First-principles data

LaAgInGa (F4̄3m), (110) slab, t_film = 12.6 Å by HSE12+SOC (remark: doubtful: it includes the strain energy of another functional's geometry) => γ_surf 0.72 J/m^2
CsCl-type LiTl, (110) slab, t_film = 16.9 Å by HSE06 hybrid DFT => average DOS within approximately ±0.2 eV of the Fermi level 0.302 states/eV per atom
AgCu₂Al (Pmmn) by PET-OMat-S (machine-learned potential) (remark: without LO-TO splitting) => maximum zone-center phonon frequency (no LO-TO splitting) 283 1/cm
TaNb₅W₂ (I4/mmm), (100) slab, t_film = 6.9 Å by DFT (PBEsol) => vacuum work function 4.70 eV
Hf₃Co₂Cu₂Au (Ama2) by r2SCAN meta-GGA => calculated band gap 0.00 eV
SrCa₅SSe₃Te₂ (Cm) by DFT (PBEsol) => ΔH_mix relative to Ca₆SSe₃Te₂ (C2/m) and Sr₆SSe₃Te₂ (C2/m) 13.29 meV per atom
Ir₂ZnAl, thin (110)-oriented layer, thickness ~13 Å, Sc replacing the outermost Ir atoms by HISS (remark: doubtful) => average DOS within approximately ±0.2 eV of the Fermi level 0.313 states/eV per atom
Gd2GeO5 (P21/c) by DFT (PBEsol) => length of lattice vector a 9.280 Å, b-axis length 7.062 Å, unit cell dimension c 6.791 Å, angle between the a and c axes of the conventional cell 105.1 deg [observed: a = 9.326, b = 7.098, c = 6.844 Å (295 K, powder X-ray diffraction, on the paper's own axes)]
Sr₂CaI₆ (C2/m), two-dimensional crystal, number of layers: 1 by vdW-DF2 => CBM depth below vacuum 2.76 eV
Y₅Cu₄Ga (P4/mmm), (110) slab, t_film = 9.7 Å by DFT (PBEsol) => vacuum work function 3.35 eV
SnGe4 (Cm), Al substituting for Sn (site 1 of 2), 1 in 6 by PET-OMAD-S (machine-learned potential) => substitution energy -0.03 eV
CaYNi₂As₂ (P3̄m1), sodium on the calcium site, on 1 of 4 sublattice sites by PET-MAD-S 1.6 (machine-learned potential) => substitution energy 1.77 eV